Calculated properties

Experiment gives unstrained ZnTe (F-43m) a band gap of 2.26 eV. When the zinc telluride ZnTe (+4.5% shear strain between [110] and [001]) is calculated with HSE06, the computed band gap is 2.06 eV.
We ran r2SCAN on Br₂CdO₂Sr₂ (C2/m) and found that its computed band gap is 3.69 eV.
When O₃SeSnSr₂ (Ama2) is calculated with GW (G₀W₀@r²SCAN), the computed band gap is 4.07 eV.
We ran v2-sregTM on the scandium indium gallium oxide Sc₂InGaO₆ (P-3m1) (at 1.5 GPa) and found that its computed band gap is 2.45 eV.
We ran vdW-DF2 on the calcium chromium manganese phosphide CaCrMnP₂ (I-4m2) (+3% biaxial strain in the (100) plane, other dimensions held) and found that its computed band gap is 0.00 eV.
We ran HSEsol on CaSSe (Cmcm) and found that its computed band gap is 1.11 eV.
When Pb2Hg4Se3S3 (P1) (+2% biaxial strain in the (001) plane) is calculated with DD-r²SCANH, the computed band gap is 2.04 eV.
When Ti2Sn (P63/mmc) is calculated with PBEsol, the computed band gap is 0.00 eV.